Simulation summary

[M06-SX] Be2SnSiP4 in I-4, +1% biaxial strain in the (001) plane: calculated smallest direct gap = 1.925 eV
[N12] Pd2PtCu in P4/mmm, on the lattice of Pd2PtAu: density of states within about 0.2 eV of the Fermi level = 1.552 states/eV per atom, mean Fermi velocity = 2.362 10⁵ m/s
[LDA] cubic YRhTe in F-43m, -0.8% biaxial strain in the (111) plane: calculated smallest direct gap = 0.478 eV
[r²SCAN] orthorhombic CrB (remark: without LO-TO splitting): top optical phonon = 843 cm-1
[HSE06] PbGe2 in Imm2: energy of formation = 0.21 eV/atom
[HSE06] rhombohedral Ti2SiN in R-3m: density of states within about 0.2 eV of the Fermi level = 0.512 states/eV per atom, mean Fermi velocity = 5.138 10⁵ m/s, elastic constant C11 = 280.0 GPa, elastic constant C12 = 149.2 GPa, elastic constant C13 = 123.8 GPa, elastic constant C33 = 380.4 GPa
[r²SCAN] tetragonal InBF4 in I-42m: lowest optical phonon at the zone centre (negative if imaginary) = -34.05 cm⁻¹
[AM05] monoclinic Sr2MgAl3 in Cm: volume = 26.2 Å³/atom; vs measured: Sr2MgAl3 (P63/mmc): volume 29.69 Å³/atom (293 K, diffraction)
[Stillinger-Weber (force field)] orthorhombic ZnHgS2 in Pmn21, +1.5% biaxial strain in the (001) plane, other dimensions held (remark: without LO-TO splitting): top optical phonon = 516 cm-1
[r²SCAN] tetragonal TaRh2Al3 in P4mm (remark: doubtful: the average over energy may be far from the value at the Fermi level itself, and can even change the other way): density of states within about 0.2 eV of the Fermi level = 0.449 states/eV per atom
[r²SCAN] tetragonal TiTa2Nb5 in I4/mmm: resistivity from phonons at 300 K (in the basal plane) = 32.19 μΩ cm, resistivity from phonons at 300 K (along c) = 33.08 μΩ cm, electron-phonon coupling constant λ = 1.552, electrons' mean free path at 300 K = 1.739 nm
[TASK] orthorhombic CuC2As3 in Cmcm: density of states within about 0.4 eV of the Fermi level = 0.310 states/eV per atom